According to r2SCAN+SOC, SrAgAl3Ga3 (P4mm) has a volume of 20.3 Å³ per atom.
At the MACE-MPA-0 (machine-learned potential) level, Zr4P3O (Cmmm) shows a volume of 16.8 Å³ per atom.
According to PET-OMat-S (machine-learned potential), BiAuPd2 (#225) has a volume of 18.7 Å³ per atom.
At the PET-OMAD-S (machine-learned potential) level, Sr2AsI (#166) shows a volume of 34.6 Å³ per atom.
At the PET-OMat-S (machine-learned potential) level, In2CrS4 (#74) shows a volume of 22.3 Å³ per atom.
According to PBEsol, In2AsSb (#12) has a volume of 25.0 Å³ per atom.
At the r2SCAN level, GaScAlN2P (Cm) shows a volume of 15.1 Å³ per atom.
According to r2SCAN, CsAu2F7 (C2/c) has a volume of 18.9 Å³ per atom.
At the SOGGA level, Zr4Se3S (#107) shows a volume of 18.9 Å³ per atom.
At the PBEsol level, CoTeO3 (Pnma) (remark: not the ground state) shows a volume of 11.5 Å³ per atom.
According to WC, In2Cd4CuNaS8 (#38) has a volume of 24.0 Å³ per atom.
According to PBEsol, HgMnTe2 (#166) has a volume of 24.7 Å³ per atom.
According to optB86b-vdW, VTa2N3 (#155) has a volume of 10.1 Å³ per atom.
According to r2SCAN+D3(BJ), tetragonal BiOBr (P4/nmm) has a volume of 20.9 Å³ per atom. Measurements on it find a volume of 20.64 Å³/atom (diffraction).
At the PBEsol level, CuFrO (#63) shows a volume of 26.3 Å³ per atom.
At the r2SCAN+D4 level, Hg2K2AsSb (#156) shows a volume of 31.6 Å³ per atom.
According to PBEsol, Pb2Sr7BaTe10 (#38) has a volume of 36.2 Å³ per atom.
At the MACE-MPA-0+D3(BJ) (machine-learned potential) level, Ba2SiO2S2 (#11) shows a volume of 22.0 Å³ per atom.
At the PBEsol level, MnCu2GeTe4 (#42) shows a volume of 26.8 Å³ per atom.
According to PBEsol, PbSn3MgSe5 (#8) has a volume of 25.8 Å³ per atom.
At the PET-OMat-S (machine-learned potential) level, VZnO3 (#2) shows a volume of 14.5 Å³ per atom.
According to EAM (force field), Pt5Ag3Ta (#44) has a volume of 15.5 Å³ per atom.
According to SevenNet-0 (machine-learned potential), Ti2In2N (R-3m) has a volume of 16.8 Å³ per atom.
According to N12, ZnHgSSe (#8) has a volume of 24.0 Å³ per atom.
According to PBEsol, Pd2ZrSb (#194) has a volume of 18.2 Å³ per atom.
According to r2SCAN, BaCuSi (P4/nmm) has a volume of 28.7 Å³ per atom.
At the SevenNet-0 (machine-learned potential) level, Ba8SrCa3N4Bi4 (#139) shows a volume of 32.4 Å³ per atom.
According to HSE06, AlGa2AsTe3 (#8) has a volume of 28.8 Å³ per atom.
According to HSE06+D3, Cd4IBr7 (#6) has a volume of 31.0 Å³ per atom.
According to rigid-ion Morse (force field), ScGdO3 (#11) has a volume of 14.3 Å³ per atom. In experiments on ScGdO3 (Pnma), the volume is 12.47 Å³/atom (diffraction).
According to PET-OMat-S (machine-learned potential), MnCr2Ta3 (#65) has a volume of 14.7 Å³ per atom.
According to mBEEF, Hg3BeTe3S (#6) has a volume of 29.4 Å³ per atom.